Calculated properties

crystal & symmetry & measured & method & remark & energy of formation [eV per atom] \\
\hline
orthorhombic Ge1 Te4 Zr1 & Cmc2$_{1}$ & - & revPBE & it relaxed far from the starting structure & -0.54 \\
rock-salt ZrN & - & formation enthalpy = -367.8 kJ/mol, or -1.906 eV/atom (powder, combustion calorimetry) & HSE & - & -1.86 \\